First-principles data

With HSE, we obtain for ZnGeAs₂ (zinc germanium arsenide) [Pna2₁] a theoretical band gap of 1.12 eV. As measured, ZnGeAs2 (chalcopyrite, I-42d) has a band gap of 1.15 eV (300 K). With HSE, we obtain for Y₂ScInN₄ [Cmmm] (-3% uniaxial strain along [010]) a theoretical band gap of 1.79 eV. Calculations on BaSrPt2Ge6 [Amm2] (-0.5% uniaxial strain along [001]) with r²SCAN+SOC yield a theoretical band gap of 0.00 eV. Calculations on KCaCO₃F [P-6m2] with HSE yield a theoretical band gap of 6.10 eV. With HSE, we obtain for Rh5Ni [P4/mmm] (+2% uniaxial strain along [001]) a theoretical band gap of 0.00 eV. With HSE, we obtain for In₃RhGa₂ [Immm] a theoretical band gap of 0.00 eV. With BLYP+D3, we obtain for MgO (magnesium oxide) [P4₂/mnm] a theoretical band gap of 3.45 eV. As measured, MgO (Fm-3m) has a band gap of 7.8 eV (direct). With r²SCAN, we obtain for Sr₃InO [Pm-3m] (-2% biaxial strain in the (001) plane) a theoretical band gap of 0.00 eV. With rVV10, we obtain for GaI (gallium monoiodide) [C2/m] a theoretical band gap of 0.00 eV. Calculations on TlInCl₃ [R3] with HSE yield a theoretical band gap of 2.68 eV. With HSE, we obtain for GaIn4As3P2 [R3m] (at 3 GPa) a theoretical band gap of 0.73 eV. With GGA-PBEsol, we obtain for InAl₃AsSb₃ [Cm] (+1% biaxial strain in the (001) plane) a theoretical band gap of 0.33 eV. Calculations on half-Heusler yttrium platinum antimonide with GW (G0W0 from PBE) yield a theoretical band gap of 0.69 eV. As measured, it has a band gap of 0.16 eV (high-temperature resistivity). With evGW0@r²SCAN, we obtain for KB₃S₅ [P1] (+2.4% uniaxial strain along [010], other dimensions held) a theoretical band gap of 4.73 eV. With OFR2, we obtain for WPd₃ [I4/mmm] a theoretical band gap of 0.00 eV. Calculations on ScAsS2 [P1] with HSE yield a theoretical band gap of 1.95 eV. With optB86b-vdW, we obtain for Pb3HgS3Te [Pmm2] a theoretical band gap of 0.00 eV. Calculations on SrAl₂Te₄ [I422] with evGW0@r²SCAN yield a theoretical band gap of 2.74 eV. Calculations on MoRu₂Ni [P4/mmm] with HSE03 yield a theoretical band gap of 0.00 eV. With DD-r²SCANH, we obtain for Zn₃CdS₄ [P-43m] a theoretical band gap of 3.47 eV. Experiment gives Cd0.25Zn0.75S (alloy, P63mc) a band gap of 3.2 eV (film, optical absorption). Calculations on GeBi2Se4 [R-3m] with RS-DDH yield a theoretical band gap of 0.67 eV. Calculations on MgCdSn₂P₂As₂ [P1] (+3% uniaxial strain along [100], other dimensions held) with r²SCAN yield a theoretical band gap of 0.71 eV. With PBEsol0, we obtain for GaAl3AsSb3 [R3m] a theoretical band gap of 1.49 eV. Calculations on In₄PAs₂Sb [I-42m] with WC yield a theoretical band gap of 0.00 eV. With r²SCAN50, we obtain for Rb2NaAgTiSe4 [C222] (at 2 GPa) a theoretical band gap of 4.59 eV. Calculations on CoNi5 [P-62m] with GGA-PBEsol yield a theoretical band gap of 0.00 eV. With HSE, we obtain for ZnGa₂GeN₄ [Pmm2] a theoretical band gap of 1.72 eV. When ZnGa2GeN4 (alloy, P63mc) is measured, the band gap is 3.02 eV. With HSE06+D3(BJ), we obtain for PtNbSe4 [P2/m] a theoretical band gap of 0.00 eV. With HSE, we obtain for AlB₂P₂Sb [P3m1] (on the lattice of GaB2P2Sb) a theoretical band gap of 1.05 eV. Calculations on YAlI4 [C2/m] with HSEsol+SOC yield a theoretical band gap of 1.03 eV. Calculations on Ba3Fe2PbO9 [P-3m1] with HSE (remark: not the ground state) yield a theoretical band gap of 0.00 eV. Calculations on NiCu₂ [P-3m1] with DFT-LDA yield a theoretical band gap of 0.00 eV.